We ran r2SCAN on MgMo2O4 (I-4m2) and found that its computed smallest direct gap is 1.01 eV.

When Ge2Te3 (P-31m) is calculated with HSE06 with spin-orbit coupling, the computed electronic band gap is 0.0 eV.

We ran DD-r²SCANH with spin-orbit coupling on CuZn2GaTe4 (I-42m) and found that its DD-r2SCANH minimum direct gap minus fundamental gap is 0.00 eV.

We ran r2SCAN on MgAl2GeN4 (Pmn21) and found that its high-frequency dielectric constant ε∞ (r2SCAN) is 4.41.

When MgCoGe (P4/nmm) is calculated with r2SCAN, the K0 is 89 GPa.

When Ni4TiGeO8 (F-43m) is calculated with r²SCANh, the E_form is -2.0 eV atom⁻¹.

When SrCeN2 (R-3m) is calculated with r2SCAN, the volume is 17 A^3/atom. Measurements on SrCeN2 (R-3m) find a volume of 17.00 Å³/atom (diffraction).

We ran HSE06 on Sr5Nb4O15 (P-3c1) and found that its computed smallest direct gap is 4.42 eV. Measurements on Sr5Nb4O15 (P-3c1) find a band gap of 4.04 eV (powder, diffuse reflectance onset).

We ran r2SCAN on the (0001) surface of Sb3AsTe3 (R-3m) and found that its electron work function is 4.3 eV.

When FeH (Fm-3m) is calculated with r2SCAN, the ΔV/V0 on H insertion (V0 = volume of the H-free host) is 12.3 %, the average hydrogen binding energy is -0.02 eV, the E_hull of the fully H-depleted phase (that phase excluded from the hull) is 102 meV/atom and the absolute H-induced volumetric strain relative to the emptied crystal is 12.25 %.

When Ba4FeTaO8 (Cmmm) (double counting: following, bands: pbesol, kelvin: 600) is calculated with PBEsol+DMFT at 600 K, paramagnetic, the computed energy gap of the paramagnetic state from dynamical mean-field theory is 2.69 eV, the maximum single-axis long-lived local moment of the paramagnetic phase from DMFT is 4.72 μ_B and the largest DMFT instantaneous on-site magnetic moment (z component) is 4.74 μ_B.

When SrCrN2 (P21/c) is calculated with PBE0, the E_form is -0.7 eV atom⁻¹.

We ran r2SCAN on Rh (Fm-3m) and found that its mass per unit volume is 12.46 g cm⁻³, its formation energy ΔEcp relative to the most competing phases is 0 meV/atom, its cohesion energy is 5.44 eV atom⁻¹ and its DOS(EF) is 1.24 per eV per atom. When it is measured, the density is 12.45 g/cm³ (fcc) and the cohesive energy is 556 kJ/mol (enthalpy of atomization).

We ran r2SCAN on Ni2CrS4 (Cm) and found that its E_form is -0.6 eV atom⁻¹.

We ran r²SCAN+U on Ni2Ge3O8 (P21/c) and found that its largest atomic magnetic moment is 1.69 μ_B, its Js is 0.00 T and its energy of the lowest non-ferromagnetic order relative to the ferromagnetic state is -13.5 meV per magnetic atom.

When ferroelectric LiNbO3 is calculated with r2SCAN, the K0 is 117 GPa. Experiment gives it a bulk modulus of 112 GPa.

When Ba4Ir2O9 (P63/mmc) is calculated with r2SCAN, the largest atomic magnetic moment is 0.47 μ_B, the Js is 0.00 T, the Fermi-level spin polarization magnitude is 0.00 % and the energy of the lowest non-ferromagnetic order relative to the ferromagnetic state is -14 meV per magnetic atom.

When In2SiS3 (P-1) is calculated with HSE06, the volume is 28 A^3/atom.

We ran HSE06 on half-Heusler CePtBi and found that its computed electronic band gap is 0.0 eV.

When MgS (F-43m) is calculated with r²SCAN+rVV10, the G is 21 GPa and the Young's modulus is 56 GPa.

We ran r2SCAN on La4Os6O19 (I23) and found that its total magnetic moment per atom is 0.1 μB per atom.

When LuIr3B2 (P6/mmm) is calculated with r2SCAN, the volume is 13 A^3/atom.

We ran r2SCAN on the (221) surface of CuBC4N4 (P-43m) (remark: perhaps lowered by a distortion) and found that its γ_surf is 0.4 J m-2.

When Rb2Se2O5 (P1) is calculated with r2SCAN, the computed electronic band gap is 3.9 eV.

We ran r²SCAN+rVV10 on ScIn3S6 (R3) and found that its E_form is -1.1 eV atom⁻¹.

When hexagonal YInO3 (P63cm) is calculated with r²SCAN+rVV10, the G is 64 GPa and the Young's modulus is 170 GPa.

We ran r2SCAN on Rb2W2O7 (P21/c) and found that its total magnetic moment per atom is 0.0 μB per atom.

We ran HSE06 on Hg2CdS3 (Cc) and found that its B (HSE06) is 59.3 GPa, its shear modulus calculated with the HSE06 hybrid functional is 18 GPa and its Young's modulus E from the HSE06 hybrid functional is 50 GPa.

When the (101) surface of Li2SnGeS4 (I-42m) is calculated with r2SCAN (remark: may be polar), the γ_surf is 0.6 J m-2.

We ran r2SCAN on PdSn (Pm-3m) and found that its volume is 19 A^3/atom. In the lab, PdSn (Pnma) shows a volume of 18.74 Å³/atom (diffraction).

We ran G0W0 with the Bethe-Salpeter equation (from r²SCAN) on Li6Ti2O7 (C2/c) and found that its computed G0W0+BSE optical gap is 4.38 eV, its energy of the lowest-lying direct excitonic state at the G₀W₀+BSE level is 4.42 eV and its computed Eb of the optical-gap exciton is 1.04 eV.

We ran the Wannier-Mott model (on r²SCAN's masses and permittivity) on HgZnS2 (R3m) (remark: by the Wannier-Mott model) and found that its lowest singlet exciton binding energy based on G0W0 quasiparticle energies is 0.019 eV.